{"formula": "tetragonal Rb4GeSe4", "sg": "P4_2/nmc", "xc": "HSE", "calculated energy band gap [eV]": 2.85}
{"formula": "triclinic C13H13ClN2OS", "sg": "P-1", "xc": "HSE", "calculated energy band gap [eV]": 3.49}
{"formula": "monoclinic Ba2CeAg5S6", "sg": "C2/m", "xc": "r²SCAN", "calculated energy band gap [eV]": 0.75}
{"formula": "orthorhombic CsCdHSe2", "sg": "Cmme", "xc": "HSE", "calculated energy band gap [eV]": 2.95}
{"formula": "monoclinic BaZnPuO5", "sg": "C2/c", "xc": "HSE", "calculated energy band gap [eV]": 2.47}
{"formula": "monoclinic RaSr5O6", "sg": "C2/m", "xc": "HSE", "calculated energy band gap [eV]": 4.29}
{"formula": "monoclinic K2CaZn2O4", "sg": "C2/m", "xc": "r²SCAN", "calculated energy band gap [eV]": 2.45}
{"formula": "tetragonal BaSe3", "sg": "P-42_1m", "measured": "band gap = 1.6 eV (powder, optical absorption edge)", "xc": "GW (G₀W₀@r2SCAN)", "calculated energy band gap [eV]": 2.28}
{"formula": "monoclinic C8H17N3O4", "sg": "P2_1", "xc": "HSE", "calculated energy band gap [eV]": 6.17}
{"formula": "triclinic CrSn2V3(PO4)6", "sg": "P1", "xc": "HSE", "calculated energy band gap [eV]": 1.49}
{"formula": "orthorhombic Ca2IrO4", "sg": "Pbca", "xc": "HSE", "calculated energy band gap [eV]": 1.41}
{"formula": "rhombohedral NaHCl2", "sg": "R-3m", "xc": "HSE", "calculated energy band gap [eV]": 6.80}